1. inverse spinel MgIn2S4 [#74]: DFT (LDA) net spin moment 0.00 Bohr magnetons per atom
2. BiV3O9 [#5], non-spin-polarized: DFT-r2SCAN calculated density 4.29 g/cc, cohesive energy (E_coh) 5.49 eV/atom
3. Mg4Ga8Sn3SiN16 [#119], (100) surface plane: DFT-r2SCAN surface energy 1.90 J m-2
4. InS [#139], interstitial sodium atom: the study of a defect (r2SCAN, against HSE06's band edges) defect formation energy for a midgap Fermi level, minimized over the allowed atomic chemical potentials 1.73 eV, interstitial E_f at E_F = E_g/2 (elemental chemical potential) -0.16 eV
5. Sr3Ga2O6 [#148]: DFT-r2SCAN calculated electronic band gap 3.42 eV
6. chalcopyrite ZnSnSb2, (100) surface plane: DFT-r2SCAN surface energy 0.57 J m-2
7. Rb2MoF8 [#62]: DFT-HSE06 calculated smallest direct gap 4.33 eV, calculated E_g^SOC 4.33 eV
8. BaSm2FeS5 [#140], (112) surface plane: DFT-r2SCAN surface energy 0.60 J m-2
9. Zr4SnS8 [#166], (0001) surface plane: r2SCAN+rVV10 vacuum work function 4.06 eV
10. monoclinic CoGe [#12], (510) surface plane, non-spin-polarized: DFT-r2SCAN vacuum work function 4.80 eV
11. Ni7AsP2 [Cc]: DFT-r2SCAN calculated density 7.98 g/cc, decomposition energy (negative if stable) 135 meV/atom, cohesive energy (E_coh) 4.49 eV/atom, DOS at E_F 0.60 per eV per atom
12. MnSn15O32 [#69]: r2SCANh E_f -1.85 eV/atom
13. SnGe7Te8 [R3m], Cu on Sn's site: a hydrogen-like model (on r2SCAN+rVV10's band mass) (remark: a hydrogen-like estimate) acceptor ionization energy 0.00 eV, distance of the deepest charge transition level from the closer band edge 0.00 eV
14. SrGa2 [#191]: DFT-r2SCAN G-modulus 37 GPa, elastic modulus (E) 88 GPa
15. Ca2PtCu [#11], (20-1) surface plane: DFT-r2SCAN surface energy 0.71 J m-2
16. Pb5ZrTi4O15 [#35]: r2SCAN+rVV10 calculated density 7.93 g/cc, decomposition energy (negative if stable) 9 meV/atom, cohesive energy (E_coh) 5.99 eV/atom
17. In8Te12S3 [#15]: DD-r2SCANH with spin-orbit coupling calculated electronic band gap 1.60 eV
18. TiGe2O6 [P-31m]: DFT-r2SCAN average volume per atom 9.6 Å3/atom
19. Ba3(BO3)As [#194]: r2SCAN+rVV10 average volume per atom 22.7 Å3/atom [experimental value: volume 22.50 Å³/atom (diffraction)]
20. Hf8Nb24C31O [#221], non-spin-polarized: DFT-r2SCAN E_f -0.80 eV/atom
21. LN-type ZnSnO3, temperature: 300, carriers: electrons, doping: 19: AMSET in r2SCAN with spin-orbit coupling μ_n at 300 K from AMSET 194 cm² V⁻¹ s⁻¹, Seebeck coefficient calculated with AMSET at 300 K and an electron concentration of 10¹⁹ cm⁻³ -103 uV/K, AMSET power factor at 300 K and optimal electron doping 3.2 μW/(cm K²) [experimental value: ZnSnO3 (phase not stated): electron mobility 15 cm²/(V s) (film, 1e+20 carriers per cm³, Hall mobility, approximate value)]
22. zircon-type CaCrO4: DFT-r2SCAN average volume per atom 13.6 Å3/atom [experimental value: volume 13.89 Å³/atom (diffraction)]
23. La3Si2O [#15]: r2SCAN+rVV10 net spin moment 0.00 Bohr magnetons per atom
24. LiAg3 [I4/mmm], (112) surface: DFT-r2SCAN hydrogen adsorption energy calculated with the r²SCAN functional -0.06 eV, sulfur adsorption energy calculated with the r²SCAN functional -1.09 eV, r²SCAN adsorption energy difference ΔE_H* − ΔE_S* 1.02 eV
25. TaIr8As23 [#6], (001) surface plane: DFT-r2SCAN (remark: may be polar) surface energy 1.24 J m-2
26. Hf2CoIn [C2/m], (001) surface: DFT-r2SCAN (remark: on the Hf side of (001), O next to Hf, H to Co and Hf) E_FS(H2O dissociation, adjacent fragments, r²SCAN) -3.58 eV
27. MnHf15O32 [#1]: DFT-HSE06 calculated electronic band gap 3.38 eV
28. K2InBi [#57], (110) surface plane: DFT-r2SCAN hydrogen adsorption energy calculated with the r²SCAN functional 0.09 eV, E_ads of OH (r2SCAN) -0.88 eV, E_ads(H) − E_ads(OH) (r²SCAN) 0.97 eV
29. Rh5Ga6 [#71], (001) surface plane: DFT-r2SCAN surface energy 1.21 J m-2
30. CdAlSbTe [#31], (010) surface plane: r2SCAN+rVV10 ionisation potential from a semi-local functional 4.97 eV, E_vac − E_CBM (semilocal DFT) 3.22 eV
31. cubic GaAs: r2SCAN+rVV10 relative area of the {001} form in the equilibrium morphology 0.0 %
32. Zn8In7Al8SbO32 [#12], (001) surface plane: DFT-r2SCAN surface energy 1.20 J m-2